First-principles data

Q: What does DFT-PBEsol give for In2MgS2Se2 (#5)?
A: The hole conductivity effective mass (directional harmonic mean) is 0.379 m_0.

Task: estimate the PBE+D3(BJ) result for MoSeTe (#187).
Answer: density 7.674 g/cm^3, average distance from each atom to its closest neighbor 2.625 Å, lattice parameter along the a axis 3.383 Å, c-axis length 13.21 Å and mean distance d_avg of the 6 nearest atoms from the Mo site 2.625 Å

Q: What does DFT-PBEsol give for MnZn4 (#229) (uniaxial [001] strain of -1%) (remark: not the ground state; doubtful)?
A: The mean density of states in a window of roughly ±0.4 eV centred on EF is 0.756 states/eV per atom.

Q: What does DFT-PBEsol give for AlGaN2 (#156) (uniaxial [1-100] strain of +1.5%)?
A: The calculated Eg is 2.74 eV.

Q: What does MACE-MPA-0 (machine-learned potential) give for AlFe4N2Sc (#187) (remark: not the ground state)?
A: The minimum optical phonon frequency ω_min at the Γ point (imaginary modes negative) is 36.09 1/cm.

Task: estimate the GFN1-xTB (tight binding) result for Br3ClCu4 (#221).
Answer: Poisson's ratio from the Hill-averaged bulk and shear moduli 0.353, polycrystalline longitudinal sound velocity 4.197 km/s, transverse sound velocity vt of the polycrystalline aggregate 2.000 km/s and Debye temperature from elastic constants 250.5 K

Task: estimate the SevenNet-l3i5 (machine-learned potential) result for BaHf2O6Pb (#123) (-1% biaxial strain parallel to (001)).
Answer: atomic volume 14.4 Å³/atom

Experiment gives ZrN (Fm-3m) a density of 7.32 g/cm³ (theoretical density) and a = 4.56 Å (cubic, 298 K).
Q: What does DFT-PBE give for rock-salt ZrN (Fm-3m)?
A: The density is 7.257 g/cm^3, the average distance from each atom to its closest neighbor is 2.292 Å, the lattice parameter along the a axis is 4.584 Å and the mean distance d_avg of the 6 nearest atoms from the Zr site is 2.292 Å.

Q: What does GFN1-xTB (tight binding) give for alpha-trisilicon tetranitride (#159) (-0.5% biaxial strain parallel to (10-10))?
A: The E_strain is 0.596 meV atom⁻¹ and the direction-averaged in-plane stress σip (positive for tension) is -1.728 GPa.

Q: What does DFT (r2SCAN) give for PdPtSi (#129)?
A: The mean density of states in a window of roughly ±0.4 eV centred on EF is 0.308 states/eV per atom.

Q: What does DFT-PBE give for AlB2N3 (#44)?
A: The static dielectric constant ε0 is 9.0.

Task: estimate the GFN1-xTB (tight binding) result for AlGa5P6 (#8) (strained +0.75% in shear between [001] and [010]).
Answer: E_strain 0.157 meV atom⁻¹ and shearing stress (τ) 0.307 GPa

Q: What does PBE+D3(BJ) give for AuAlBr4 (Cmmm)?
A: The E_f is -0.76 eV per atom.

Task: estimate the DFT-PBE result for MgFe6Ga6 (P6/mmm) (remark: doubtful).
Answer: magnetization M 0.82 μ_B/atom

Q: What does PET-MAD-S 1.6 (machine-learned potential) give for MoRu9 (#187)?
A: The atomic volume is 13.7 Å³/atom.

When unstrained IrO2 (rutile, P42/mnm) is measured, a = 4.49, c = 3.14 Å. When unstrained IrO2 (tetragonal, P42/mnm) is measured, the density is 11.7 g/cm³ (298 K).
Task: estimate the DFT-PBE result for IrO2 (P42/mnm) (+1% biaxial strain in the (110) plane).
Answer: lattice parameter along the a axis 4.540 Å, c-axis length 3.212 Å, density 11.25 g/cm^3, average distance from each atom to its closest neighbor 1.984 Å, shortest O nearest-neighbour distance 1.970 Å and maximum distance from O to its first-shell neighbors 2.027 Å

Task: estimate the DFT (LDA) result for Al3N8P3 (#174).
Answer: calculated Eg 0.42 eV

Task: estimate the PET-OMat-S (machine-learned potential) result for a 2D sheet of GeSSeSn (uniaxial ε = +2% along the shortest lattice translation).
Answer: E_strain 0.987 meV atom⁻¹ and uniaxial membrane stress (negative in compression) 0.679 N/m

When ZrSi2 (orthorhombic, Cmcm) is measured, the density is 4.88 g/cm³ (theoretical density).
Q: What does DFT-PBEsol give for ZrSi2 (Fddd)?
A: The lattice parameter along the a axis is 5.063 Å, the lattice constant b is 8.588 Å, the c-axis length is 8.946 Å, the density is 5.034 g/cm^3, the average distance from each atom to its closest neighbor is 2.647 Å and the shortest Zr nearest-neighbour distance is 2.695 Å.

Task: estimate the TPSS result for CoNi2Pd3Si3 (#119).
Answer: mean density of states in a window of roughly ±0.2 eV centred on EF 0.660 states/eV per atom

Task: estimate the DFT-PBEsol result for C14 Al2Hf (+1% biaxial strain parallel to (0001)) (remark: doubtful: the average over energy may be far from the value at the Fermi level itself, and can even change the other way).
Answer: mean density of states in a window of roughly ±0.4 eV centred on EF 0.375 states/eV per atom

Task: estimate the DFT (LDA) result for a 2D sheet of SSeSn (biaxially strained in plane by +3%) (remark: doubtful).
Answer: electron affinity (EA) 5.70 eV

Task: estimate the DFT (r2SCAN) result for BaSrTi2O6 (I4mm).
Answer: atomic volume 12.5 Å³/atom

Experimentally, NbPO5 (Pnma) has a = 11.304, b = 5.316, c = 6.64 Å (diffraction, on the paper's own axes).
Task: estimate the DFT-PBEsol result for beta-niobyl phosphate (#62).
Answer: lattice parameter along the a axis 11.35 Å, lattice constant b 5.378 Å, c-axis length 6.732 Å, density 3.295 g/cm^3, average distance from each atom to its closest neighbor 1.637 Å and shortest interatomic distance involving Nb 1.894 Å

Task: estimate the DFT-PBEsol result for Sc5AlN6 (C2/m) (-1% biaxial strain in the (001) plane).
Answer: E_strain 3.354 meV atom⁻¹ and direction-averaged in-plane stress σip (positive for tension) -4.891 GPa

Q: What does vdW-DF-C09 give for Ga2PSb (#156)?
A: The atomic volume is 24.8 Å³/atom.

Q: What does PBE+D3(BJ) give for In2Na2O3Se (#44)?
A: The E_f is -1.31 eV per atom.

Experiment gives BaZrO3 (Pm-3m) a smallest direct gap of 4.86 eV (cubic perovskite, UV-visible transmittance).
Task: estimate the HSE06@PBE result for cubic barium zirconium oxide.
Answer: calculated smallest valence-to-conduction band gap at the same k-point 5.303 eV

Task: estimate the DFT (r2SCAN) result for GeNi4Sn (#187) (at a pressure of 7.5 GPa).
Answer: change in cell volume -3.780 %

When unstrained SnO2 (P42/mnm) is measured, the band gap is 3.5 eV (approximate).
Task: estimate the HSE06@PBE result for rutile SnO2 (P42/mnm) (-1.5% uniaxial strain along [001]).
Answer: calculated Eg 2.46 eV

Task: estimate the DFT (LDA) result for CoNiGeSi (P21).
Answer: atomic volume 11.3 Å³/atom

Task: estimate the PBE+D3(BJ) result for GeN2Si (#156).
Answer: lattice parameter along the a axis 2.942 Å, c-axis length 7.037 Å, density 4.054 g/cm^3 and average distance from each atom to its closest neighbor 1.824 Å